## OsSb2 (Pnnm), +1% uniaxial strain along [100]
PET-OMat-S (machine-learned potential) results
remark: without LO-TO splitting
highest optical phonon frequency at Γ: 223 cm⁻¹

## cubic LaLi2In intermetallic (Fm-3m), at 1 GPa
DFT (PBEsol) results
remark: without LO-TO splitting
highest optical phonon frequency at Γ: 326 cm⁻¹

## monoclinic HfSn2PtSe8 (hafnium tin platinum selenide) (C2/m)
MACE-MPA-0 (machine-learned potential) results
remark: without LO-TO splitting
highest optical phonon frequency at Γ: 194 cm⁻¹

## InAlPAs (R3m), +6.75% shear strain between [1-100] and [0001]
PBE+D3 results
remark: without LO-TO splitting
highest optical phonon frequency at Γ: 379 cm⁻¹

## tetragonal SrZnO2 (strontium zinc oxide) (P4/mmm)
rigid-ion Morse (force field) results
remark: without LO-TO splitting
highest optical phonon frequency at Γ: 583 cm⁻¹

## orthorhombic ordered Ge0.25Si0.75 (Imm2), +1% (010) biaxial strain
SevenNet-0 (machine-learned potential) results
remark: without LO-TO splitting
highest optical phonon frequency at Γ: 389 cm⁻¹
measured: Ge0.25Si0.75 (diamond-type random alloy, Fd-3m): highest zone-centre phonon 502 cm⁻¹ (film, 300 K, Raman scattering)

## cubic MgCa2TeO6 (Fm-3m)
DFT (r2SCAN) results
remark: without LO-TO splitting
highest optical phonon frequency at Γ: 854 cm⁻¹

## cubic TiO2 (titanium dioxide) (Fd-3m)
DFT (PBEsol) results
remark: without LO-TO splitting
highest optical phonon frequency at Γ: 990 cm⁻¹
measured: TiO2 (rutile, P42/mnm): highest zone-centre phonon 826 cm⁻¹ (Raman-active B2g mode)

## tetragonal RhCd2 intermetallic (P4/mmm), +1.6% (001) biaxial strain, out-of-plane dimension fixed
WC results
remark: without LO-TO splitting
highest optical phonon frequency at Γ: 210 cm⁻¹

## tetragonal PbSnO2 (lead tin oxide) (P4mm), [001] axis strained uniaxially by +1%
PBE+D3 results
remark: without LO-TO splitting
highest optical phonon frequency at Γ: 430 cm⁻¹

## monoclinic ordered Sn0.5Ge0.5Si2N4 (Pm)
PET-OMat-S (machine-learned potential) results
remark: without LO-TO splitting
highest optical phonon frequency at Γ: 1046 cm⁻¹

## monoclinic ordered InP0.25Sb0.75 (Cm)
PET-OMAD-S (machine-learned potential) results
remark: without LO-TO splitting
highest optical phonon frequency at Γ: 279 cm⁻¹

## rhombohedral Au5Sb (gold antimonide) (R32)
PET-OMat-S (machine-learned potential) results
remark: without LO-TO splitting
highest optical phonon frequency at Γ: 126 cm⁻¹

## Ba2SbNbTe6 (P-3m1)
PET-MAD-S 1.6 (machine-learned potential) results
remark: without LO-TO splitting
highest optical phonon frequency at Γ: 188 cm⁻¹

## RhTe (P63/mmc)
DFT (PBEsol) results
remark: without LO-TO splitting
highest optical phonon frequency at Γ: 210 cm⁻¹

## WMoS4, sheet, +3.2% uniaxial strain along a shortest lattice vector
GFN1-xTB (tight binding) results
remark: without LO-TO splitting
highest optical phonon frequency at Γ: 425 cm⁻¹